Formula & Symmetry & Case & experiment & Method & Remark & Result \\
\hline
(100)-oriented alpha-tungsten diphosphide surface & - & 11.1 Å thick & - & PBEsol & - & WF 4.7 eV \\
L11 NiCu & R-3m & (10-10) surface, 5.6 Å film & - & LDA & - & WF 5.2 eV \\
AlGaScInO6 & R3, rhombohedral & - & - & PBEsol & - & V/N 11 Å³/atom \\
HfW2TiO8 & Cmmm & (010) surface, 10.3 Å film & - & r2SCAN & doubtful: it includes the strain energy of another functional's geometry & surface energy γ 1.2 J m⁻² \\
(10-10)-oriented wurtzite magnesium telluride surface & P63mc, hexagonal & 11.9 Å thick & - & SevenNet-0 (machine-learned potential) & - & surface energy γ 0.3 J m⁻² \\
(110)-oriented NaCl-type lithium iodide surface & - & 17.0 Å thick & bulk LiI (NaCl structure, Fm-3m): band gap 6.1 eV & PBEsol & - & calculated min. direct gap 3.734 eV \\
(010)-oriented MoWO5 surface & Amm2, orthorhombic & 3.7 Å thick & - & PBEsol & - & average nearest-neighbor distance ⟨d_NN⟩ 1.847 Å; distance between the top and bottom atomic planes of the slab 2.538 Å; shortest nearest-neighbor distance 1.787 Å \\
LaRhSb & P-62m & - & - & MACE-MPA-0 (machine-learned potential) & - & B_0 90 GPa \\
SnO2 & P3121 & (0001) surface, 10.4 Å film & SnO2 (rutile, P42/mnm): ionisation energy 8.5 eV & PBE & - & valence band maximum below the vacuum level 7.4 eV \\
AlBNAs & R3m & (11-20) surface, 8.1 Å film & - & PBEsol & - & electron affinity χ 4.3 eV \\
(010)-oriented Cd3S2Se surface & Imm2, orthorhombic & 6.3 Å thick & - & PBEsol & - & surface energy γ 0.5 J m⁻² \\
InGaP2 & Pmn21 & (100) surface, 4.0 Å film & - & PBEsol & - & average nearest-neighbor distance ⟨d_NN⟩ 2.338 Å; distance between the top and bottom atomic planes of the slab 2.585 Å; shortest nearest-neighbor distance 2.286 Å \\
InGa4P5 & Imm2 & - & - & PET-OMAD-S (machine-learned potential) & - & enthalpy of formation -0.4 eV atom⁻¹ \\
vanadium(IV) selenide & P-3m1, trigonal & 2D sheet, 2-layer & - & vdW-DF-cx & not the ground state & net spin moment 0.2 Bohr magnetons per atom \\
SnTiHf4S12 & P-1, triclinic & 2D sheet, 1 layer thick & - & rev-vdW-DF2 & - & electron affinity χ 6.0 eV \\
InBi2SbS2Te4 & - & zirconium substituting for bismuth (site 2 of 2) in a sheet, site fraction 1/4 & - & r2SCAN+rVV10 & doubtful & total spin moment per cell 0.995 μB; maximum site-projected spin moment 0.227 μB \\
carborundum & Cmc21, orthorhombic & indium substituting for silicon (site 2 of 2), doped with 25% indium and biaxially strained by +2% in the (11-20) plane & - & PBE+D3(BJ) & doubtful & total spin moment per cell 0.206 μB; maximum site-projected spin moment 0.171 μB \\
SnPtS4 & C2/m & sheet, 3 layers & - & PBE+D3(BJ) & - & average nearest-neighbor distance ⟨d_NN⟩ 2.429 Å; vertical distance between the top and bottom atoms 13.68 Å; avg. interlayer spacing 5.430 Å \\
1T-tin(IV) sulfide & - & 2D sheet, 1 layer thick & SnS2 (P-3m1): electron affinity 4.16 eV (single crystal, 300 K, slight surface contamination, possible band bending, XPS and IPES) & HSEsol & - & electron affinity χ 5.0 eV \\
SnSi2Ge3 & P3m1 & (11-20) surface, 4.1 Å film, hydrogen-capped & - & LDA & - & electron affinity χ 3.1 eV \\
Ta2O2F3 & C2/c, monoclinic & antimony substituting for tantalum, site fraction 1/8 & - & r2SCAN & doubtful & DOS near E_F (about ±0.4 eV) 0.243 states/eV per atom \\
(11-20)-oriented GaInSbAs surface & R3m, rhombohedral & 6.5 Å thick & - & PBE & doubtful: it includes the strain energy of another functional's geometry & surface energy γ 0.5 J m⁻² \\
HfSn3Se8 & P-3m1 & sheet, 3 layers & - & HSE06@PBE & - & calculated min. direct gap 0.938 eV \\
Mo2SeTe3 & P-3m1 & - & - & LDA & - & calculated energy gap between occupied and unoccupied states 0.192 eV \\
(11-20)-oriented ferroelectric LN surface & R3c, rhombohedral & 10.4 Å thick & LiNbO3 (R3c): electron affinity 1.5 eV & HSE06@PBE & - & electron affinity χ 2.8 eV \\
(100)-oriented AgCa surface & Cmcm, orthorhombic & 8.2 Å thick & - & vdW-DF-C09 & - & surface energy γ 1.0 J m⁻² \\
Al5Ga & C2/m, monoclinic & neutral vacancy on the aluminum sublattice (site 3 of 3), 36-atom cell, Ga-rich growth conditions & - & PBE & doubtful: it includes the strain energy of another functional's geometry & formation energy 0.5 eV \\
SnCdTe2 & R-3m & - & - & PBEsol & - & DOS near E_F (about ±0.2 eV) 0.278 states/eV per atom; mean Fermi velocity ⟨v_F⟩ 6.664 10⁵ m/s \\
Ba2AgSb & Fm-3m & (110) surface, 8.7 Å film & - & PBEsol & - & valence band maximum below the vacuum level 2.9 eV \\
PtSeTe & Cm & (010) surface, 3.9 Å film & - & r2SCAN & doubtful: it includes the strain energy of another functional's geometry & surface energy γ 0.5 J m⁻² \\
(010)-oriented Al3Ga2As2Sb3 surface & Cm, monoclinic & 6.4 Å thick & - & PBE & - & electron affinity χ 4.8 eV \\
Nb4N5 & I4/m & (001) surface, 4.3 Å film & - & rev-vdW-DF2 & doubtful: it includes the strain energy of another functional's geometry & surface energy γ 1.4 J m⁻² \\